{"formula": "monoclinic MoSSe", "sg": "Cm", "case": "+2.25% (100) biaxial strain", "xc": "HSE06+D3(BJ)", "calculated smallest direct gap [eV]": 1.695, "E(ε) − E(0) [meV per atom]": 15.48, "average in-plane stress (tensile positive) [GPa]": 6.029}
{"formula": "NaTl-type LiAl", "case": "+2.25% (110) biaxial strain, out-of-plane dimension fixed", "xc": "GGA-PBEsol", "density of states N(E) averaged over approximately EF ± 0.2 eV [states/eV per atom]": 0.200, "average Fermi velocity [10⁵ m/s]": 5.552, "unscreened plasma energy averaged over polarisation directions [eV]": 3.148, "ρ0λ averaged over transport directions [10⁻¹⁶ Ω m²]": 30.80, "E(ε) − E(0) [meV per atom]": 5.932, "average in-plane stress (tensile positive) [GPa]": 2.612}
{"formula": "orthorhombic ScMo2B4", "sg": "Immm", "xc": "BEEF-vdW", "cell volume per atom [A^3/atom]": 10.1}
{"formula": "rhombohedral LaBr2", "sg": "R3m", "case": "+2.4% (0001) biaxial strain", "experimental value": "unstrained LaBr2 (P63/mmc): volume 33.71 Å³/atom (diffraction)", "xc": "optB88-vdW", "cell volume per atom [A^3/atom]": 34.6}
{"formula": "tetragonal CsBrF", "sg": "I4/mmm", "xc": "GGA-PBEsol", "frequency of the lowest Γ-point optical mode (negative values denote imaginary frequencies) [cm-1]": 34.27}
{"formula": "orthorhombic ordered Hf0.25Zr0.25Ti0.5TaGe", "sg": "Amm2", "xc": "HSE", "calculated band-gap energy [eV]": 0.00}
{"formula": "rhombohedral ScCd3AlO6", "sg": "R3m", "case": "pressurized to 8 GPa", "xc": "r2SCANh", "calculated smallest direct gap [eV]": 1.920}
{"formula": "rhombohedral ordered Al0.8Ga0.2N", "sg": "R-3m", "xc": "r2SCAN+D3(BJ)", "CBM effective mass [mₑ]": 0.44}
{"formula": "trigonal ordered InP0.75As0.25", "sg": "P3m1", "xc": "GGA-PBEsol", "cell volume per atom [A^3/atom]": 26.0}
{"formula": "tetragonal Sn4Pb", "sg": "I4/m", "xc": "PBEsol+D3(BJ)", "cell volume per atom [A^3/atom]": 26.0}
{"formula": "tetragonal SrGaAlTe4", "sg": "P4/nbm", "xc": "r²SCAN", "calculated smallest direct gap [eV]": 1.325}
{"formula": "tetragonal CsBaP", "sg": "P4/nmm", "xc": "GGA-PBEsol", "C13 [GPa]": 12.27, "C33 [GPa]": 32.58, "C44 [GPa]": 2.20, "ν_VRH": 0.346}
{"formula": "hexagonal SrMgAl4", "sg": "P6/mmm", "case": "uniaxial strain ε = -1% along [11-20]", "xc": "GGA-PBEsol", "remark": "doubtful: the k-mesh, or the interpolation on it, may be too coarse", "cell volume per atom [A^3/atom]": 21.9}
{"formula": "rhombohedral SrBi2TiO6", "sg": "R3", "case": "pressurized to 4 GPa", "xc": "GGA-PBEsol", "static dielectric constant ε0": 31.1}
{"formula": "tetragonal HfAgCu", "sg": "P4/nmm", "xc": "TPSS", "cell volume per atom [A^3/atom]": 16.5}
{"formula": "BaPtP2", "sg": "P2/m", "xc": "HSE", "formation energy from the elements [eV/atom]": -1.06}
{"formula": "MgTiIrGa", "sg": "F-43m", "xc": "GGA-PBEsol", "calculated smallest direct gap [eV]": 1.174}
{"formula": "NaLiTeO4", "sg": "I-4", "case": "+2.4% uniaxial strain along [110]", "xc": "HSE", "cell volume per atom [A^3/atom]": 16.6}
{"formula": "orthorhombic ordered Hf0.2Zr0.8", "sg": "Immm", "case": "-1% (010) biaxial strain", "xc": "GGA-PBEsol", "frequency of the lowest Γ-point optical mode (negative values denote imaginary frequencies) [cm-1]": 71.71}
{"formula": "rhombohedral ordered AgGa1.5Al1.5", "sg": "R32", "xc": "DFT-LDA", "calculated band-gap energy [eV]": 0.00}
{"formula": "cubic ordered Hf0.75Ti0.25RhAs", "sg": "P-43m", "xc": "GGA-PBEsol", "calculated band-gap energy [eV]": 0.71}
{"formula": "MoRh3Al2", "sg": "P4/mmm", "xc": "GGA-PBEsol", "remark": "without LO-TO splitting", "highest optical phonon frequency at Γ [cm-1]": 387}
{"formula": "tungstenite (WS2)", "sg": "P63/mmc", "case": "+2.25% [0001]/[1-100] shear strain", "xc": "rev-vdW-DF2", "E(ε) − E(0) [meV per atom]": 0.498, "shear stress [GPa]": 0.382}
{"formula": "rhombohedral B5Bi2As2Sb", "sg": "R3m", "xc": "mTASK", "calculated smallest direct gap [eV]": 0.634}